Simulation summary

crystal & symmetry & case & functional & remark & calculated energy band gap [eV] & experimental value \\
\hline
3R-MoSe2 & R3m & sheet, 4 layers & HSE06@PBE & - & 1.27 & MoSe2 (3-layer polytype, R3m): optical gap 1.51 eV (nanostructure, 2 layers, photoluminescence) \\
Bi4Sb4SeSTe10 & P1 & - & PBE & - & 0.19 & - \\
orthorhombic CoNiPt & Imm2, no. 44 & (010) facet, 8.9 Å thin film & optB88-vdW & - & 0.00 & - \\
orthorhombic platinum digermanide (PtGe$_{2}$) & Pnnm, no. 58 & - & LDA & - & 0.00 & band gap 0 eV (metallic, no gap) \\
orthorhombic CdHg$_{2}$MgTe$_{4}$ & Pmm2, no. 25 & - & r2SCANh & - & 1.12 & - \\
InGaAlAs3 & Imm2 & (010) surface, 6.2 Å film & r2SCAN & - & 0.53 & - \\
cubic Au$_{3}$NbSe$_{4}$ & P$\bar{4}$3m, no. 215 & - & LDA (VWN) & - & 0.22 & - \\
orthorhombic As$_{2}$GaIn$_{2}$Sb & Imm2, no. 44 & (010) facet, 19.3 Å thin film & HSE06+D3(BJ) & - & 0.96 & - \\
monoclinic Ge$_{3}$N$_{8}$Si$_{2}$Sn & Pm, no. 6 & - & PBE0@PBE & - & 4.13 & - \\
NaCl-type thallium(I) bromide & - & (001) facet, 6.8 Å thin film & PBE & - & 3.04 & bulk TlBr (cubic, Pm-3m): band gap 2.68 eV (298 K) \\
1T-hafnium diselenide & P$\bar{3}$m1, no. 164 & two-dimensional crystal, 5-layer & PBE0@PBE & - & 1.77 & bulk HfSe2 (P-3m1): band gap 1.1 eV \\
rhombohedral SeSnTeZn & R3m, no. 160 & (11$\bar{2}$0) facet, 4.1 Å thin film & PBE & - & 1.53 & - \\
hexagonal F$_{6}$Na$_{2}$Th & P$\bar{6}$2m, no. 189 & - & r2SCAN+D4 & - & 7.32 & - \\
Sc2AlN3 & Immm & (001) surface, 13.9 Å film & PBE & - & 0.67 & - \\
Mn2FeNi & P4mm & - & PBEsol & doubtful & 0.00 & - \\
GaBNP & R3m & (11-20) surface, 9.6 Å film & HSE06@PBE & - & 1.77 & - \\
zinc-blende boron nitride & - & (110) facet, 5.1 Å thin film & PBE & - & 2.55 & bulk BN (zincblende, F-43m): band gap 6.4 eV (300 K) \\
rhombohedral SiSn & R$\bar{3}$m, no. 166 & (0001) facet, film thickness: 13.7 Å, termination: H & HSE06@PBE & - & 1.19 & - \\
monoclinic AlGaS$_{3}$ & C2/m, no. 12 & - & HSE06@PBE & - & 1.79 & - \\
α′-gallium sesquisulfide & Cc, no. 9 & (010) facet, 12.8 Å thin film & LDA & - & 1.47 & bulk Ga2S3 (Cc): band gap 2.8 eV \\
monoclinic zirconium titanate (ZrTiO$_{4}$) & C2/m, no. 12 & - & B3LYP & - & 4.52 & ZrTiO4 (alloy, Pbcn): band gap 3.65 eV (diffuse reflectance at room temperature) \\
monoclinic GeO$_{4}$Si & P2$_{1}$/c, no. 14 & - & r2SCAN+D3(BJ)-ATM & - & 4.05 & - \\
rhombohedral Na$_{2}$NbO$_{6}$Ta & R3, no. 146 & - & HSE06 & - & 4.04 & - \\
antimony sulfide (Sb$_{2}$S$_{3}$) & - & two-dimensional crystal & PBE & - & 0.70 & - \\